{"formula": "CNNb2", "sg": "R-3m", "case": "biaxially strained by +2.4% in the (0001) plane", "xc": "SevenNet-l3i5 (machine-learned potential)", "V/N [Å³/atom]": 11.5}
{"formula": "K2NiF4-type dicalcium silicate", "xc": "PBEsol", "V/N [Å³/atom]": 10.6, "measured": "Ca2SiO4 (P21/c): volume = 12.36 Å³/atom (diffraction)"}
{"formula": "nitinol", "sg": "P4/nmm", "xc": "LDA", "V/N [Å³/atom]": 12.7, "measured": "TiNi (P21/m): volume = 13.68 Å³/atom (diffraction)"}
{"formula": "Al3InO8Zn2", "sg": "Cm", "case": "biaxially strained by -4.5% in the (100) plane", "xc": "MACE-MPA-0 (machine-learned potential)", "V/N [Å³/atom]": 10.2}
{"formula": "CdSeTeZn", "sg": "R3m", "case": "uniaxial strain ∥ [1-100]: +1%", "xc": "PBEsol", "V/N [Å³/atom]": 28.2}
{"formula": "ordered GaP0.5As0.5", "sg": "P3m1", "xc": "PBE+D4", "V/N [Å³/atom]": 21.3}
{"formula": "AsLu2N", "sg": "P3m1", "xc": "SevenNet-l3i5 (machine-learned potential)", "remark": "doubtful: it relaxed to a cell whose proportions differ from the given one's by over 8%", "V/N [Å³/atom]": 22.3}
{"formula": "zinc-blende indium arsenide", "sg": "F-43m", "case": "biaxially strained by -2% in the (001) plane", "xc": "SevenNet-l3i5+D3(BJ) (machine-learned potential)", "V/N [Å³/atom]": 28.1, "measured": "unstrained InAs (F-43m): volume = 27.79 Å³/atom (diffraction)"}
{"formula": "Cd3SeTe3Zn", "sg": "R3m", "case": "at 1 GPa", "xc": "LDA", "V/N [Å³/atom]": 29.8}
{"formula": "BaTe2", "sg": "I4/mcm", "case": "+1% biaxial strain in the (001) plane", "xc": "r2SCAN", "V/N [Å³/atom]": 40.0}
{"formula": "zirconium disulfide", "sg": "Fm-3m", "xc": "MACE-MPA-0 (machine-learned potential)", "V/N [Å³/atom]": 20.5}
{"formula": "ordered Ge0.375Si0.625", "sg": "P3m1", "xc": "PBEsol", "V/N [Å³/atom]": 21.1}